First-principles data

| formula | symmetry | experiment | functional | remark | result |
|---|---|---|---|---|---|
| In2ZnSe4 | P-42m | - | PBEsol | - | VRH shear modulus G 20.36 GPa; E_VRH 51.95 GPa; C11 54.76 GPa; C12 30.36 GPa; C13 30.80 GPa; C33 54.15 GPa |
| AlNiRh2 | Fm-3m | - | PET-OMat-S (machine-learned potential) | - | VRH shear modulus G 69.21 GPa; E_VRH 186.4 GPa; C11 237.2 GPa; C12 185.6 GPa; C44 130.6 GPa; Poisson's ratio (Voigt–Reuss–Hill average) 0.347 |
| La2HfZrPt2 | Ibam | - | PET-MAD-S 1.6 (machine-learned potential) | - | VRH shear modulus G 21.86 GPa; E_VRH 60.25 GPa; Poisson's ratio (Voigt–Reuss–Hill average) 0.378; longitudinal sound speed in the polycrystalline material 3.313 km s⁻¹; polycrystalline shear wave velocity 1.467 km s⁻¹; Debye temperature derived from elastic moduli 167.4 K |
| AuCuCaSiSe4 | C2 | - | PET-OMat-S+D3(BJ) (machine-learned potential) | - | VRH shear modulus G 12.36 GPa; E_VRH 33.81 GPa; highest Γ-point phonon frequency of the simulation cell 406.6 cm-1; Poisson's ratio (Voigt–Reuss–Hill average) 0.367; longitudinal sound speed in the polycrystalline material 3.129 km s⁻¹; polycrystalline shear wave velocity 1.433 km s⁻¹ |
| Ga4Ti2Ca | I4/mmm | - | PET-OMat-S (machine-learned potential) | - | VRH shear modulus G 52.15 GPa; E_VRH 127.3 GPa; C11 136.6 GPa; C12 64.26 GPa; C13 36.03 GPa; C33 139.6 GPa |
| CuCo5Ti2 | I4/mmm | - | MACE-MPA-0 (machine-learned potential) | - | VRH shear modulus G 89.27 GPa; E_VRH 233.2 GPa; highest Γ-point phonon frequency of the simulation cell 303.6 cm-1; Poisson's ratio (Voigt–Reuss–Hill average) 0.306; longitudinal sound speed in the polycrystalline material 6.327 km s⁻¹; polycrystalline shear wave velocity 3.343 km s⁻¹ |
| chalcopyrite ZnSnAs2 | I-42d | Young's modulus = 97.7 GPa | r2SCAN | - | VRH shear modulus G 36.33 GPa; E_VRH 91.39 GPa; C11 94.52 GPa; C12 47.07 GPa; C13 46.54 GPa; C33 96.73 GPa |
| Ni6Sc5Mg | Immm | - | PET-OMat-S (machine-learned potential) | - | VRH shear modulus G 40.65 GPa; E_VRH 107.5 GPa; highest Γ-point phonon frequency of the simulation cell 274.9 cm-1; Poisson's ratio (Voigt–Reuss–Hill average) 0.323; longitudinal sound speed in the polycrystalline material 5.393 km s⁻¹; polycrystalline shear wave velocity 2.760 km s⁻¹ |
| Zn8Cd2Se7STe2 | C2 | - | Stillinger-Weber (force field) | - | VRH shear modulus G 28.65 GPa; E_VRH 75.37 GPa; highest Γ-point phonon frequency of the simulation cell 412.1 cm-1; mixing energy relative to CdZn4Se4Te and CdZn4S4Te in the Imm2 structure 0.760 meV atom⁻¹; Poisson's ratio (Voigt–Reuss–Hill average) 0.315; longitudinal sound speed in the polycrystalline material 4.445 km s⁻¹ |
| CaBaAsP | P3m1 | - | MACE-MPA-0 (machine-learned potential) | - | VRH shear modulus G 23.13 GPa; E_VRH 58.26 GPa; mixing energy relative to BaCaAs2 and BaCaP2 in the P-6m2 structure 14.30 meV atom⁻¹; Poisson's ratio (Voigt–Reuss–Hill average) 0.259; longitudinal sound speed in the polycrystalline material 4.260 km s⁻¹; polycrystalline shear wave velocity 2.428 km s⁻¹ |
| HgTi2Br4 | C2/m | - | r2SCAN | - | VRH shear modulus G 9.04 GPa; E_VRH 22.42 GPa; Poisson's ratio (Voigt–Reuss–Hill average) 0.240; longitudinal sound speed in the polycrystalline material 2.309 km s⁻¹; polycrystalline shear wave velocity 1.350 km s⁻¹ |
| FeNb3Zr2 | R-3m | - | MACE-MPA-0 (machine-learned potential) | doubtful: it relaxed to a cell whose proportions differ from the given one's by over 8% | VRH shear modulus G 45.73 GPa; E_VRH 123.5 GPa; C11 217.6 GPa; C12 123.8 GPa; C13 104.7 GPa; C33 158.7 GPa |
| CoCu | R-3m | - | SevenNet-0 (machine-learned potential) | - | VRH shear modulus G 33.58 GPa; E_VRH 94.61 GPa; C11 268.4 GPa; C12 158.5 GPa; C13 117.5 GPa; C33 240.1 GPa |
| PtCo2Fe13 | P4/mmm | - | EAM (force field) | - | VRH shear modulus G 81.76 GPa; E_VRH 214.7 GPa; C11 249.2 GPa; C12 163.9 GPa; C13 162.2 GPa; C33 245.4 GPa |
| VNiO4 | C2/c | - | PET-OMat-S (machine-learned potential) | - | VRH shear modulus G 31.79 GPa; E_VRH 81.16 GPa; Poisson's ratio (Voigt–Reuss–Hill average) 0.276; longitudinal sound speed in the polycrystalline material 5.061 km s⁻¹; polycrystalline shear wave velocity 2.813 km s⁻¹; Debye temperature derived from elastic moduli 407.9 K |
| CuRaB2O5 | C2 | - | PBEsol | - | VRH shear modulus G 22.76 GPa; E_VRH 60.38 GPa; largest local magnetic moment (spin contribution) 0.595 μ_B; Poisson's ratio (Voigt–Reuss–Hill average) 0.327 |
| RhAgRb2Cl6 | Fm-3m | - | PET-OMat-S (machine-learned potential) | - | VRH shear modulus G 10.74 GPa; E_VRH 28.87 GPa; C11 45.29 GPa; C12 23.56 GPa; C44 10.66 GPa; Poisson's ratio (Voigt–Reuss–Hill average) 0.344 |
| SnGe3Se3Te | Cm | - | PET-OMat-S (machine-learned potential) | - | VRH shear modulus G 18.21 GPa; E_VRH 46.08 GPa; Poisson's ratio (Voigt–Reuss–Hill average) 0.265; longitudinal sound speed in the polycrystalline material 3.211 km s⁻¹; polycrystalline shear wave velocity 1.815 km s⁻¹; Debye temperature derived from elastic moduli 202.0 K |
| Al5WTi6 | Cmmm | - | SevenNet-0 (machine-learned potential) | - | VRH shear modulus G 21.97 GPa; E_VRH 62.27 GPa; Poisson's ratio (Voigt–Reuss–Hill average) 0.417; longitudinal sound speed in the polycrystalline material 5.477 km s⁻¹; polycrystalline shear wave velocity 2.064 km s⁻¹; Debye temperature derived from elastic moduli 275.2 K |
| Sr3Na3AsSb2 | P-62m | - | PET-MAD-S 1.6 (machine-learned potential) | - | VRH shear modulus G 23.80 GPa; E_VRH 57.01 GPa; C11 57.82 GPa; C12 16.54 GPa; C13 16.20 GPa; C33 70.60 GPa |
| AlInS2Se | Cmc2_1 | - | PET-OMAD-S+D3(BJ) (machine-learned potential) | - | VRH shear modulus G 20.65 GPa; E_VRH 51.89 GPa; Poisson's ratio (Voigt–Reuss–Hill average) 0.257 |
| AlInSe3 | R3m | - | PET-OMAD-S+D3(BJ) (machine-learned potential) | - | VRH shear modulus G 21.67 GPa; E_VRH 56.42 GPa; C11 96.05 GPa; C12 38.41 GPa; C13 26.15 GPa; C33 64.73 GPa |
| Pd5PtCu4 | P2/m | - | EAM (force field) | - | VRH shear modulus G 45.35 GPa; E_VRH 125.0 GPa; highest Γ-point phonon frequency of the simulation cell 236.7 cm-1; mixing energy relative to Pt3Cu2 and Pd3Cu2 in the R-3m structure 11.75 meV atom⁻¹; Poisson's ratio (Voigt–Reuss–Hill average) 0.378; longitudinal sound speed in the polycrystalline material 4.421 km s⁻¹ |
| NiCu4ZnSe8 | R3m | - | PET-OMat-S (machine-learned potential) | - | VRH shear modulus G 8.78 GPa; E_VRH 25.39 GPa; highest Γ-point phonon frequency of the simulation cell 236.9 cm-1; mixing energy relative to Zn5NiSe8 and Cu5NiSe8 in the F-43m structure 3.763 meV atom⁻¹; Poisson's ratio (Voigt–Reuss–Hill average) 0.447; longitudinal sound speed in the polycrystalline material 3.854 km s⁻¹ |
| Cd4Se2STe | Cm | - | PET-OMAD-S+D3(BJ) (machine-learned potential) | - | VRH shear modulus G 13.44 GPa; E_VRH 37.23 GPa; highest Γ-point phonon frequency of the simulation cell 269.1 cm-1; mixing energy relative to Cd4Se3Te and Cd4S3Te in the Cm structure 2.737 meV atom⁻¹; Poisson's ratio (Voigt–Reuss–Hill average) 0.385; longitudinal sound speed in the polycrystalline material 3.534 km s⁻¹ |
| ZnSr2Sb2 | Cmc2_1 | ZnSr2Sb2 (P63/mmc): longitudinal speed of sound = 3.767 km/s (polycrystal, 295 K, ultrasonic pulse), transverse speed of sound = 2.174 km/s (polycrystal, 295 K, ultrasonic pulse), Debye temperature = 227 K (polycrystal, from elastic constants, from room-temperature ultrasonic sound velocities) | PBEsol | - | VRH shear modulus G 20.61 GPa; E_VRH 52.11 GPa; Poisson's ratio (Voigt–Reuss–Hill average) 0.264; longitudinal sound speed in the polycrystalline material 3.530 km s⁻¹; polycrystalline shear wave velocity 1.999 km s⁻¹; Debye temperature derived from elastic moduli 210.3 K |
| Zn2SeTe | I-42d | - | PET-OMat-S (machine-learned potential) | - | VRH shear modulus G 23.60 GPa; E_VRH 60.82 GPa; C11 67.66 GPa; C12 37.63 GPa; C13 38.36 GPa; C33 67.51 GPa |
| MnMg2IBr5 | Cm | - | r²SCAN+rVV10 | - | VRH shear modulus G 11.09 GPa; E_VRH 28.02 GPa; largest local magnetic moment (spin contribution) 4.594 μ_B; mixing energy relative to Mg2MnI6 and Mg2MnBr6 in the P-31m structure 7.813 meV atom⁻¹; Poisson's ratio (Voigt–Reuss–Hill average) 0.263 |
| In5AsP3Sb | P1 | - | GFN1-xTB (tight binding) | - | VRH shear modulus G 18.11 GPa; E_VRH 49.34 GPa; highest Γ-point phonon frequency of the simulation cell 338.8 cm-1; mixing energy relative to In5As4Sb and In5P4Sb in the I-4 structure -10.36 meV atom⁻¹; Poisson's ratio (Voigt–Reuss–Hill average) 0.362; hardness (Vickers, empirical estimate) 2.735 GPa |
| Cu2O3 | Fdd2 | - | SevenNet-l3i5 (machine-learned potential) | - | VRH shear modulus G 37.82 GPa; E_VRH 98.78 GPa; Poisson's ratio (Voigt–Reuss–Hill average) 0.306; longitudinal sound speed in the polycrystalline material 4.926 km s⁻¹; polycrystalline shear wave velocity 2.605 km s⁻¹; Debye temperature derived from elastic moduli 396.7 K |
| Ag2CsBrCl2 | Cmcm | - | SevenNet-l3i5 (machine-learned potential) | - | VRH shear modulus G 4.14 GPa; E_VRH 10.68 GPa; highest Γ-point phonon frequency of the simulation cell 218.9 cm-1; mixing energy relative to CsAg2Br3 and CsAg2Cl3 in the Cmcm structure -3.909 meV atom⁻¹; Poisson's ratio (Voigt–Reuss–Hill average) 0.289; longitudinal sound speed in the polycrystalline material 1.869 km s⁻¹ |
| Cu3KRb2As2 | R-3m | - | PET-OMAD-S (machine-learned potential) | - | VRH shear modulus G 6.34 GPa; E_VRH 17.39 GPa; C11 33.24 GPa; C12 13.57 GPa; C13 17.17 GPa; C33 46.06 GPa |